Benchmark for C18H16N2O6 (P-1)

Volume
- calculated, r²SCAN+rVV10: 9.2 Å³/atom
- lab: 9.69 Å³/atom (100 K, diffraction)